[DFT-r2SCAN] NiFe (P4mm), -1.5% biaxial strain in the (001) plane: magnetic moment = 1.75 μB per atom; vs measured: unstrained Fe0.5Ni0.5 (alloy, Fm-3m): saturation moment per atom 1.69 μB (experimental value quoted from Swartzendruber et al.)
[DFT-PBE] trigonal intermetallic IrCo2Ni (P3m1), uniaxial strain ε = -0.5% along [1-100]: magnetic moment = 1.07 μB per atom
[DFT-PBE] tetragonal Bi2Mn2O3Se2 (I4/mmm), uniaxial strain ε = +2% along [100] (remark: not the ground state): magnetic moment = 1.00 μB per atom
[DFT-r2SCAN] tetragonal BaO6PbRuSr (I-4): magnetic moment = 0.25 μB per atom